Calculated properties

Rh3 Sr2 Zn1 (R-3m, No. 166)
functional: r2SCAN
remark: metallic, and in good metals electrons carry most of the heat
electronic heat conductivity λ_e at 300 K by the Wiedemann–Franz–Lorenz law: 13 W/(m·K)
Pugh ratio (K/G): 2.71
longitudinal speed of sound: 4.32 km s⁻¹
transverse sound velocity: 2.15 km s⁻¹
Debye velocity: 2.41 km s⁻¹
Debye temperature: 269 K
minimum lattice contribution to the thermal conductivity: 0.67 W/(m·K)

HfTiNbZn (P4mm)
functional: r2SCAN
remark: metallic, and in good metals electrons carry most of the heat
PBEsol Wiedemann-Franz electronic thermal conductivity κ_el at 300 K: 18 W/(m·K)
Pugh ratio (K/G): 3.75
longitudinal speed of sound: 4.09 km s⁻¹
transverse sound velocity: 1.81 km s⁻¹
Debye velocity: 2.05 km s⁻¹
Debye temperature: 233 K
minimum lattice contribution to the thermal conductivity: 0.63 W/(m·K)

Hf1 Si1 (Cmcm, No. 63)
functional: r2SCAN
remark: metallic, and in good metals electrons carry most of the heat
electronic heat conductivity λ_e at 300 K by the Wiedemann–Franz–Lorenz law: 61 W/(m·K)
Pugh ratio (K/G): 1.58
longitudinal speed of sound: 5.40 km s⁻¹
transverse sound velocity: 3.17 km s⁻¹
Debye velocity: 3.51 km s⁻¹
Debye temperature: 408 K
minimum lattice contribution to the thermal conductivity: 0.99 W/(m·K)

Co1 Ga8 Y2 (P4/mmm, No. 123)
functional: r2SCAN
remark: metallic, and in good metals electrons carry most of the heat
electronic heat conductivity λ_e at 300 K by the Wiedemann–Franz–Lorenz law: 34 W/(m·K)
Pugh ratio (K/G): 1.66
longitudinal speed of sound: 4.79 km s⁻¹
transverse sound velocity: 2.77 km s⁻¹
Debye velocity: 3.07 km s⁻¹
Debye temperature: 351 K
minimum lattice contribution to the thermal conductivity: 0.84 W/(m·K)
experiment: Debye temperature 349 K (tetragonal, single crystal, calorimetric, heat capacity)

Ge1 Mo1 Ru1 (P-6m2, No. 187)
functional: r2SCAN
remark: metallic, and in good metals electrons carry most of the heat
electronic heat conductivity λ_e at 300 K by the Wiedemann–Franz–Lorenz law: 51 W/(m·K)
Pugh ratio (K/G): 2.55
longitudinal speed of sound: 6.09 km s⁻¹
transverse sound velocity: 3.09 km s⁻¹
Debye velocity: 3.46 km s⁻¹
Debye temperature: 423 K
minimum lattice contribution to the thermal conductivity: 1.1 W/(m·K)

Al1 Ni2 Sr1 (R-3m, No. 166)
functional: r2SCAN
remark: metallic, and in good metals electrons carry most of the heat
electronic heat conductivity λ_e at 300 K by the Wiedemann–Franz–Lorenz law: 54 W/(m·K)
Pugh ratio (K/G): 2.27
longitudinal speed of sound: 4.78 km s⁻¹
transverse sound velocity: 2.52 km s⁻¹
Debye velocity: 2.82 km s⁻¹
Debye temperature: 311 K
minimum lattice contribution to the thermal conductivity: 0.75 W/(m·K)

Al3 Fe1 Si2 (I4cm, No. 108)
functional: r2SCAN
remark: metallic, and in good metals electrons carry most of the heat
electronic heat conductivity λ_e at 300 K by the Wiedemann–Franz–Lorenz law: 8.2 W/(m·K)
Pugh ratio (K/G): 1.51
longitudinal speed of sound: 8.00 km s⁻¹
transverse sound velocity: 4.75 km s⁻¹
Debye velocity: 5.26 km s⁻¹
Debye temperature: 645 K
minimum lattice contribution to the thermal conductivity: 1.7 W/(m·K)

B2 La3 N3 Ni2 (I4/mmm, No. 139)
functional: r2SCAN
remark: metallic, and in good metals electrons carry most of the heat
electronic heat conductivity λ_e at 300 K by the Wiedemann–Franz–Lorenz law: 26 W/(m·K)
Pugh ratio (K/G): 2.13
longitudinal speed of sound: 5.93 km s⁻¹
transverse sound velocity: 3.18 km s⁻¹
Debye velocity: 3.56 km s⁻¹
Debye temperature: 439 K
minimum lattice contribution to the thermal conductivity: 1.2 W/(m·K)
experiment: Debye temperature 303 K (polycrystal, calorimetric, T^3 term of the normal-state heat capacity in 9 T)

Al3 Rh2 Ru1 (P4/mmm, No. 123)
functional: r2SCAN
remark: metallic, and in good metals electrons carry most of the heat
electronic heat conductivity λ_e at 300 K by the Wiedemann–Franz–Lorenz law: 140 W/(m·K)
Pugh ratio (K/G): 1.73
longitudinal speed of sound: 6.88 km s⁻¹
transverse sound velocity: 3.93 km s⁻¹
Debye velocity: 4.37 km s⁻¹
Debye temperature: 551 K
minimum lattice contribution to the thermal conductivity: 1.5 W/(m·K)

Ga2 N3 Ti5 (R-3m, No. 166)
functional: r2SCAN
remark: metallic, and in good metals electrons carry most of the heat
electronic heat conductivity λ_e at 300 K by the Wiedemann–Franz–Lorenz law: 13 W/(m·K)
Pugh ratio (K/G): 1.51
longitudinal speed of sound: 7.80 km s⁻¹
transverse sound velocity: 4.63 km s⁻¹
Debye velocity: 5.12 km s⁻¹
Debye temperature: 662 K
minimum lattice contribution to the thermal conductivity: 1.8 W/(m·K)

Au2 In1 (I4/mmm, No. 139)
functional: r2SCAN
remark: metallic, and in good metals electrons carry most of the heat
electronic heat conductivity λ_e at 300 K by the Wiedemann–Franz–Lorenz law: 82 W/(m·K)
Pugh ratio (K/G): 9.14
longitudinal speed of sound: 2.79 km s⁻¹
transverse sound velocity: 0.86 km s⁻¹
Debye velocity: 0.98 km s⁻¹
Debye temperature: 109 K
minimum lattice contribution to the thermal conductivity: 0.35 W/(m·K)

Mn1 Rh1 Sb1 (F-43m, No. 216)
functional: r2SCAN
remark: metallic, and in good metals electrons carry most of the heat
PBEsol Wiedemann-Franz electronic thermal conductivity κ_el at 300 K: 29 W/(m·K)
Pugh ratio (K/G): 3.33
longitudinal speed of sound: 4.56 km s⁻¹
transverse sound velocity: 2.11 km s⁻¹
Debye velocity: 2.38 km s⁻¹
Debye temperature: 266 K
minimum lattice contribution to the thermal conductivity: 0.69 W/(m·K)

Ru1 Si1 Y1 (Pnma, No. 62)
functional: r2SCAN
remark: metallic, and in good metals electrons carry most of the heat
electronic heat conductivity λ_e at 300 K by the Wiedemann–Franz–Lorenz law: 10 W/(m·K)
Pugh ratio (K/G): 2.51
longitudinal speed of sound: 5.59 km s⁻¹
transverse sound velocity: 2.85 km s⁻¹
Debye velocity: 3.19 km s⁻¹
Debye temperature: 364 K
minimum lattice contribution to the thermal conductivity: 0.92 W/(m·K)

Cu1 Hf2 Ru1 (P4/mmm, No. 123)
functional: r2SCAN
remark: metallic, and in good metals electrons carry most of the heat
PBEsol Wiedemann-Franz electronic thermal conductivity κ_el at 300 K: 22 W/(m·K)
Pugh ratio (K/G): 2.42
longitudinal speed of sound: 4.49 km s⁻¹
transverse sound velocity: 2.32 km s⁻¹
Debye velocity: 2.60 km s⁻¹
Debye temperature: 302 K
minimum lattice contribution to the thermal conductivity: 0.77 W/(m·K)

LaPt4Ge12 (Im-3)
functional: r2SCAN
remark: metallic, and in good metals electrons carry most of the heat
electronic heat conductivity λ_e at 300 K by the Wiedemann–Franz–Lorenz law: 7.6 W/(m·K)
Pugh ratio (K/G): 5.04
longitudinal speed of sound: 4.04 km s⁻¹
transverse sound velocity: 1.60 km s⁻¹
Debye velocity: 1.81 km s⁻¹
Debye temperature: 202 K
minimum lattice contribution to the thermal conductivity: 0.56 W/(m·K)
experiment: Debye temperature 209 K

Ge3 Ho1 Ni1 (Cmmm, No. 65)
functional: r2SCAN
remark: metallic, and in good metals electrons carry most of the heat
electronic heat conductivity λ_e at 300 K by the Wiedemann–Franz–Lorenz law: 25 W/(m·K)
Pugh ratio (K/G): 1.61
longitudinal speed of sound: 4.89 km s⁻¹
transverse sound velocity: 2.85 km s⁻¹
Debye velocity: 3.16 km s⁻¹
Debye temperature: 362 K
minimum lattice contribution to the thermal conductivity: 0.87 W/(m·K)